GGA-PBEsol run on Pd5AgSi (space group #123), Pb on the Ag site (Pb_Ag), 1 in every 4 substituted finished: density of states within about 0.4 eV of the Fermi level = 0.499 states/eV per atom
HSE run on Y5Ir3 (space group #9), Lu on the Y site (Lu_Y) (5-fold site), 1 in every 20 substituted finished: substitution energy = -0.10 eV
r²SCAN run on Cu2HgSnSe2Te2 (space group #42), neutral Se-on-Te antisite (Se_Te), 32-atom simulation cell finished: mean outward shift of the defect site's first shell of neighbours = -0.126 Å, largest shift of a host atom = 0.153 Å
HSE12s run on Ca2MnBr6 (space group #12) finished: largest spin moment on one atom = 4.718 μB
rVV10 run on CuI2O6 (space group #11), neutral Cu self-interstitial (Cu_i), 36-atom simulation cell, with respect to the elemental phases finished: defect formation energy = 0.25 eV
HSE run on Ca3Pd2Ag (space group P4/mmm), (110) surface, 5.0 Å film finished: work function = 2.57 eV
r²SCAN run on BaYPt2P2 (space group #164), (11-20) facet, film 6.2 angstroms in thickness finished: work function = 3.65 eV
HSE run on Ta3RuSe8 (space group Cm) finished: density of states within about 0.4 eV of the Fermi level = 0.344 states/eV per atom
LDA run on V (space group Pm-3n), (001) surface, 4.1 Å film finished: calculated band gap = 0.00 eV; vs measured: bulk V (Im-3m): band gap = 0 eV (a metal, no gap)
r2SCAN+SOC run on URuB4 (space group #65) finished: density of states within about 0.4 eV of the Fermi level = 0.805 states/eV per atom
GGA-PBEsol run on NbSi4C5 (space group #156), neutral C vacancy defect (Vac_C) (site 5 of 5), 70-atom simulation cell finished: density of states within about 0.4 eV of the Fermi level = 0.278 states/eV per atom
r2SCAN+SOC run on Ba3Mg2Zn (space group #123), (110) facet, film 11.6 angstroms in thickness (remark: doubtful) finished: density of states within about 0.2 eV of the Fermi level = 1.097 states/eV per atom
HLE16 run on RbKSe5 (space group #8), (010) facet, film 21.0 angstroms in thickness finished: calculated smallest direct gap = 1.179 eV
r²SCAN run on Sc4Ni3PtPd4Zn2Cd2 (space group #42) finished: energy of formation = -0.62 eV/atom
r2SCAN+D3(BJ) run on Fr2ZnF4 (space group #139), S on the F site (S_F) (next to 1 Zn), 1 in every 20 substituted (remark: doubtful: it includes the strain energy of another functional's geometry) finished: substitution energy = 5.50 eV
vdW-DF2 run on Ba8AuIn2 (space group #12), (001) facet, film 22.7 angstroms in thickness (remark: doubtful: it includes the strain energy of another functional's geometry) finished: surface energy = 0.69 J/m2